[HISS] hexagonal SnCrO2 (P63/mmc) (remark: without LO-TO splitting): highest zone-center phonon frequency = 635 cm⁻¹
[DFT-PBEsol] wurtzite CdO (P63mc), [1-100] axis strained by +2%, remaining dimensions unchanged (remark: without LO-TO splitting): highest zone-center phonon frequency = 419 cm⁻¹ [observed: unstrained CdO (rocksalt, Fm-3m): highest zone-centre phonon 262 cm⁻¹ (infrared measurements)]
[DFT-r2SCAN] hexagonal Ti2Se (P63/mmc), lattice parameters set to Hf2Se values (remark: without LO-TO splitting): highest zone-center phonon frequency = 242 cm⁻¹
[PET-MAD-S 1.6 (machine-learned potential)] cubic SrBaFr2F6 (Fm-3m), -2% biaxial strain parallel to (111) (remark: without LO-TO splitting): highest zone-center phonon frequency = 420 cm⁻¹
[DFT-r2SCAN] NaCl-type GaN (remark: without LO-TO splitting): highest zone-center phonon frequency = 252 cm⁻¹ [observed: GaN (F-43m): highest zone-centre phonon 552 cm⁻¹]
[DFT-PBEsol] trigonal Cd2MgS3 (P3m1), +3.6% biaxial strain parallel to (0001) (remark: without LO-TO splitting): highest zone-center phonon frequency = 342 cm⁻¹
[PET-MAD-S 1.6+D3(BJ) (machine-learned potential)] rhombohedral In5NP2As2 (R3m), P = 1 GPa (remark: without LO-TO splitting): highest zone-center phonon frequency = 532 cm⁻¹
[SevenNet-0 (machine-learned potential)] NiCd (Pnma) (remark: without LO-TO splitting): highest zone-center phonon frequency = 210 cm⁻¹
[DFT-PBEsol] cubic Li9NSe3 (Pm-3m), lattice parameters set to Li9NS3 values (remark: doubtful; without LO-TO splitting): highest zone-center phonon frequency = 597 cm⁻¹
[DFT-HSE06] trigonal Ge6S5Se (P-3m1) (remark: without LO-TO splitting): highest zone-center phonon frequency = 260 cm⁻¹
[AM05] cubic SnPdTe (F-43m) (remark: without LO-TO splitting): highest zone-center phonon frequency = 123 cm⁻¹
[DFT-HSE06] trigonal W5Nb4 (P-3m1) (remark: without LO-TO splitting): highest zone-center phonon frequency = 249 cm⁻¹
[optB86b-vdW] TaCo (Pm-3m) (remark: not the ground state; without LO-TO splitting): highest zone-center phonon frequency = 176 cm⁻¹
[vdW-DF-C09] HfW2S6 (P-31m) (remark: without LO-TO splitting): highest zone-center phonon frequency = 374 cm⁻¹
[DFT-PBEsol] rhombohedral AgMg3Ba2 (R-3m) (remark: without LO-TO splitting): highest zone-center phonon frequency = 228 cm⁻¹
[r2SCAN+D3(BJ)-ATM] Zn2SiO4 phase II, P = 9 GPa (remark: without LO-TO splitting): highest zone-center phonon frequency = 979 cm⁻¹
[MACE-MPA-0 (machine-learned potential)] Y2CuZnAs2O2 (P-4m2), +2.4% biaxial strain in the (110) plane, other dimensions held (remark: without LO-TO splitting): highest zone-center phonon frequency = 457 cm⁻¹
[DFT-PBEsol] SrCoCu2O4 (P4/mmm) (remark: without LO-TO splitting): highest zone-center phonon frequency = 591 cm⁻¹
[DFT-PBEsol] tetragonal In2SbBi (I-42d) (remark: without LO-TO splitting): highest zone-center phonon frequency = 169 cm⁻¹
[DFT-PBEsol] rhombohedral MgRbK3As2 (R3m) (remark: without LO-TO splitting): highest zone-center phonon frequency = 403 cm⁻¹
[PET-OMat-S (machine-learned potential)] orthorhombic Mo2WC3 (Amm2) (remark: without LO-TO splitting): highest zone-center phonon frequency = 649 cm⁻¹
[DFT-HSE06] orthorhombic Ca8N2Bi2TeSe (Amm2) (remark: without LO-TO splitting): highest zone-center phonon frequency = 458 cm⁻¹
[DFT-r2SCAN] D019 SnFe3, under uniaxial strain of +0.5% in the [1-100] direction (remark: without LO-TO splitting): highest zone-center phonon frequency = 266 cm⁻¹
[DFT-HSE06] tetragonal Zn2CuTi3 (P4/mmm) (remark: without LO-TO splitting): highest zone-center phonon frequency = 251 cm⁻¹
[DFT-r2SCAN] monoclinic Cu2InYTe4 (P2/m) (remark: without LO-TO splitting): highest zone-center phonon frequency = 178 cm⁻¹
[DFT-r2SCAN] SrPbNb2O8 (C2/m) (remark: without LO-TO splitting): highest zone-center phonon frequency = 895 cm⁻¹
[SevenNet-l3i5 (machine-learned potential)] monoclinic Ga2Cs2As2O (C2/m) (remark: without LO-TO splitting): highest zone-center phonon frequency = 443 cm⁻¹
[DFT-PBEsol] trigonal Rh9Ta2Zr (P-3m1) (remark: without LO-TO splitting): highest zone-center phonon frequency = 255 cm⁻¹
[DFT-r2SCAN] tetragonal B3As2Sb (I-4m2), P = 10 GPa (remark: without LO-TO splitting): highest zone-center phonon frequency = 749 cm⁻¹
[Stillinger-Weber (force field)] rhombohedral ZnCd3Se4 (R3m), P = 1 GPa (remark: without LO-TO splitting): highest zone-center phonon frequency = 317 cm⁻¹
[PET-OMAD-S (machine-learned potential)] tetragonal Ta2Si (I4/mcm), -3% biaxial strain parallel to (001) (remark: without LO-TO splitting): highest zone-center phonon frequency = 423 cm⁻¹
[GFN1-xTB (tight binding)] InGaAs2 (R3m) (remark: without LO-TO splitting): highest zone-center phonon frequency = 253 cm⁻¹